{"compound": "chalcopyrite magnesium silicon arsenide", "space_group": "I-42d, tetragonal", "system": "-2% equibiaxial strain in (110)", "method": "DFT-r2SCAN", "theoretical VBM–CBM gap [eV]": 1.4, "expt.": "unstrained MgSiAs2 (I-42d): band gap = 1.83 eV"}